Crystal	Symmetry	System	Method	Remark	Result	experiment
HfTiAs2Br2	Pm	sheet, 2 layers	HSEsol	-	calculated energy gap 1.0 eV	-
RbNa	Pm-3m, cubic	-	PBEsol	-	density of electronic states g(E) within roughly 0.4 eV on either side of the Fermi level 0.631 states/eV per atom; free-carrier plasma energy averaged over all directions 3.386 eV; product of resistivity and electron mean free path, averaged over directions 28.73 10⁻¹⁶ Ω m²	-
α-CsPbI3	Pm-3m	-	PET-OMAD-S+D3(BJ) (machine-learned potential)	-	average volume per atom 46 Å^3/atom	CsPbI3 (Pnma): volume = 44.39 Å³/atom (293 K, diffraction)
Cd2Al3InO8	R-3m, rhombohedral	-	HSE06@PBE	-	calculated energy gap 3.3 eV	-
boron nitride	P-6m2, hexagonal	-	r2SCAN+rVV10	-	average volume per atom 9 Å^3/atom	BN (F-43m): volume = 5.91 Å³/atom (diffraction)
RuNiSi2	Pmn21	(100) surface, 9.0 Å film	r2SCAN+rVV10	-	WF 4.8 eV	-
Fe2ZrSi2	I4/mmm, tetragonal	(100) surface plane, slab thickness = 7.6 Å	LDA	doubtful	WF 4.9 eV	-
Sb4Te5S	-	sheet	PBE	-	ionization potential 5.0 eV	-
ZrPt3Si4	Pm	Ta substituting for Zr, under -3% of biaxial strain in the (001) plane (on the ordered crystal's own axes), 1 in 4	PET-MAD-S 1.6 (machine-learned potential)	-	substitution energy E_sub 0.4 eV	-
SnGeTe2	Cm, monoclinic	(010) surface plane, slab thickness = 8.6 Å	HSE06	-	calculated minimum vertical band gap 0.912 eV	-
trirutile magnesium tantalate	-	-	PBE	doubtful: it includes the strain energy of another functional's geometry	heat of formation -2.9 eV per atom	-
alpha-CsCl	Pm-3m	(110) surface, 5.8 Å film	TPSS	-	CBM depth below vacuum 0.9 eV	-